{"compound": "Dy₂SbSe", "space_group": "R-3m", "method": "r2SCAN+rVV10", "bulk modulus K [GPa]": 77}
{"compound": "gadolinium molybdenum oxide Gd₂MoO₆", "space_group": "C2/c", "system": "(42-1) slab", "method": "r²SCAN", "remark": "on (42−1), C next to Gd, H to Gd and O", "CH₄ dissociation barrier starting from the gas-phase molecule at the r2SCAN level [eV]": 0.91, "r2SCAN activation energy for dissociation of adsorbed CH₄ [eV]": 1.21, "r²SCAN transition state energy for dissociative chemisorption of CH₄ [eV]": 0.91}
{"compound": "Ag₁₆Mg₈Ge₇O₂₈(CO₄)", "space_group": "I-4", "method": "r²SCAN", "computed VBM–CBM gap [eV]": 0.83}
{"compound": "Ca₂ZnAsN", "space_group": "P2₁/m", "system": "C_N", "method": "the study of a defect (r2SCAN+rVV10, against HSE06's band edges)", "defect formation energy at mid-gap under the most favorable growth conditions [eV]": 2.95}
{"compound": "CrVO4-type FeVO₄", "method": "r²SCAN", "max. atomic moment [μ_B]": 3.86, "magnetisation μ0M [T]": 0.00, "energy of the lowest non-ferromagnetic order relative to the ferromagnetic state [meV per magnetic atom]": -46, "measured": "FeVO4 (P-1): ordered moment 4.51 μB (for Fe, the largest of three sites, along the ellipse's major axis, at 2 K, by neutron diffraction)"}
{"compound": "Lu₂Fe₂P₂N", "space_group": "C2/m", "method": "r²SCAN", "remark": "the magnetic order is undecided", "max. atomic moment [μ_B]": 2.65, "magnetisation μ0M [T]": 0.69, "absolute spin polarisation at the Fermi level [%]": 27, "energy of the lowest non-ferromagnetic order relative to the ferromagnetic state [meV per magnetic atom]": 3}
{"compound": "Mn-Ni compound Mn₂Ni", "space_group": "Immm", "system": "vacancy: Ni", "method": "two-component LDA, unrelaxed", "positron lifetime τ(V_Ni) [ps]": 173}
{"compound": "HgP2", "space_group": "P63/mmc", "method": "G0W0@r2SCAN", "computed QP gap at the G0W0 level [eV]": 0.82}
{"compound": "gallium aluminum phosphide Ga₇AlP₈", "space_group": "F-43m", "system": "(110) slab", "method": "band alignment in G0W0 (on r2SCAN's bands)", "IP (G0W0) [eV]": 6.22, "G0W0 electron affinity [eV]": 3.82, "G0W0 driving force for photocatalytic hydrogen evolution at pH 7 [eV]": 0.21, "hole driving force for water oxidation (G0W0, pH 7) [eV]": 0.96, "G₀W₀ minimum band-edge margin for overall water splitting at neutral pH on the lowest-energy surface [eV]": 0.21}
{"compound": "KBO₂", "space_group": "R-3c", "method": "r²SCAN", "G [GPa]": 15, "elastic modulus (E) [GPa]": 41}
{"compound": "Na4MgF6", "space_group": "R-3c", "method": "HSE06", "computed min. direct gap [eV]": 8.62}
{"compound": "Sr(SCN)₂(111) surface", "space_group": "C2/c", "method": "r²SCAN", "E_surf [J/m²]": 0.22}